Relaxed structures from a DFT study of rutile GeO2 (P42/mnm) with Sn on 2.08% of the Ge sites (7.5×10²⁰ cm⁻³); periodic array of neutral dopants, at the undoped r2SCAN lattice

They can include metastable forms, forms that only their symmetry keeps from distorting, and reference structures, such as a clean host or a free molecule. Many lattices were held, and may come from another functional.

A doped cell (47 Ge, 96 O and 1 Sn atoms), relaxed in r2SCAN on the undoped crystal's lattice:
144
Lattice="8.8233 0 8.6103 0 8.8233 8.6103 0 -8.8233 8.6103" pbc="T T T"
Sn 0 0 0
Ge 0 0 2.929
O 1.357 1.357 2.876
O 0.859 -0.859 4.337
O 3.549 0.853 4.304
Ge 2.203 2.203 4.31
O 0.853 3.549 4.304
O 1.349 -3.064 5.744
O 3.064 -1.349 5.744
Ge 4.41 0.003 5.738
O 1.35 1.35 5.75
Ge 0.003 4.41 5.738
Ge 0 0 5.763
O 0.861 -5.264 7.17
O 3.554 -3.554 7.17
Ge 2.209 -2.209 7.177
O 0.858 -0.858 7.184
O 5.264 -0.861 7.17
O 3.559 0.86 7.179
Ge 2.208 2.208 7.177
O 0.86 3.559 7.179
O 1.42 -7.404 8.61
O 3.089 -5.734 8.61
Ge 0.002 -4.415 8.61
Ge 4.412 -4.412 8.61
O 1.351 -3.065 8.61
O 5.734 -3.089 8.61
O 3.065 -1.351 8.61
O 7.404 -1.42 8.61
Ge 0 0 8.61
Ge 4.415 -0.002 8.61
O 5.784 1.335 8.61
O 1.351 1.351 8.61
O 3.066 3.066 8.61
Ge 4.412 4.412 8.61
O 1.335 5.784 8.61
Ge 2.209 -2.209 10.044
O 0.858 -0.858 10.036
O 3.559 0.86 10.042
Ge 2.208 2.208 10.043
O 0.86 3.559 10.042
O 5.266 3.558 10.044
O 3.558 5.266 10.044
Ge 2.236 -6.588 10.058
O 0.861 -5.264 10.05
O 3.554 -3.554 10.051
Ge 6.588 -2.236 10.058
O 5.264 -0.861 10.05
Ge 6.604 2.219 10.064
Ge 2.219 6.604 10.064
O 7.93 0.893 10.169
O 0.893 7.93 10.169
O 3.07 -5.754 11.491
Ge 4.412 -4.412 11.48
O 1.349 -3.064 11.477
O 5.754 -3.07 11.491
O 7.466 -1.357 11.487
O 3.064 -1.349 11.477
Ge 0 0 11.458
Ge 4.41 0.003 11.482
O 1.35 1.35 11.471
O 5.735 1.368 11.496
O 3.063 3.063 11.48
O 7.456 3.088 11.496
Ge 0.003 4.41 11.482
Ge 4.412 4.412 11.487
O 1.368 5.735 11.496
O 5.76 5.76 11.48
O 3.088 7.456 11.496
Ge 6.612 -6.612 12.908
O 5.266 -5.266 12.911
O 3.557 -3.557 12.911
O 7.971 -3.549 12.915
Ge 2.211 -2.211 12.908
Ge 6.621 -2.203 12.921
O 0.859 -0.859 12.884
O 5.274 -0.853 12.915
O 3.549 0.853 12.916
O 7.964 0.859 12.947
Ge 2.203 2.203 12.91
Ge 6.612 2.211 12.923
O 0.853 3.549 12.916
O 5.266 3.557 12.92
O 3.557 5.266 12.92
Ge 2.211 6.612 12.923
O 5.735 -7.456 14.335
O 7.456 -5.735 14.335
Ge 4.412 -4.412 14.344
Ge 8.821 -4.41 14.348
O 1.368 -3.088 14.335
O 3.088 -1.368 14.335
Ge 0 0 14.292
Ge 4.413 -0.003 14.348
O 1.357 1.357 14.344
O 3.07 3.07 14.34
O 5.754 5.754 14.34
O 3.063 -5.76 14.351
O 5.76 -3.063 14.351
O 7.474 -1.35 14.36
O 5.759 1.349 14.354
O 7.474 3.064 14.354
Ge 4.412 4.412 14.351
O 7.93 -7.93 15.662
O 0.893 -0.893 15.662
Ge 6.604 -6.604 15.767
O 5.266 -5.266 15.787
O 3.558 -3.558 15.787
O 7.963 -3.559 15.789
Ge 2.219 -2.219 15.767
Ge 6.616 -2.208 15.788
O 5.264 -0.86 15.789
O 3.559 0.861 15.78
O 7.965 0.858 15.794
Ge 2.236 2.236 15.773
Ge 6.615 2.209 15.787
O 5.27 3.554 15.78
O 7.962 5.264 15.78
Ge 6.588 6.588 15.773
O 7.488 -5.784 17.221
O 5.758 -3.066 17.221
O 7.472 -1.351 17.221
O 3.04 -1.335 17.221
Ge 4.409 0.002 17.221
O 5.759 1.351 17.221
O 7.473 3.065 17.221
Ge 8.821 4.415 17.221
O 7.965 0.858 18.647
O 7.963 -3.559 18.652
Ge 6.616 -2.208 18.653
O 5.264 -0.86 18.652
O 3.559 0.861 18.661
Ge 6.615 2.209 18.654
O 5.27 3.554 18.661
O 7.962 5.264 18.661
Ge 8.821 -4.41 20.093
O 7.474 -1.35 20.081
Ge 4.413 -0.003 20.093
O 5.759 1.349 20.087
O 7.474 3.064 20.087
O 7.971 -3.549 21.527
Ge 6.621 -2.203 21.52
O 5.274 -0.853 21.527
O 7.964 0.859 21.494
O 7.466 -1.357 22.954
